Task: estimate the r2SCAN+D3(BJ) result for CdPSe3 [No. 148] (under biaxial strain of +2% in the (0001) plane).
Answer: atomic volume 25.4 Å3/atom

Experimentally, unstrained TiO2 (P42/mnm) has a volume of 10.39 Å³/atom (diffraction).
Task: estimate the GFN1-xTB (tight binding) result for TiO2 [No. 62] (under biaxial strain of +1.5% in the (001) plane) (remark: doubtful: it relaxed to a cell whose proportions differ from the given one's by over 8%).
Answer: atomic volume 14.9 Å3/atom

Task: estimate the DFT-r2SCAN result for ZrVO4 [No. 26] (spin-paired calculation).
Answer: atomic volume 17.4 Å3/atom

Task: estimate the PET-OMat-S (machine-learned potential) result for Mg2HgSn2S5 [No. 139].
Answer: atomic volume 21.8 Å3/atom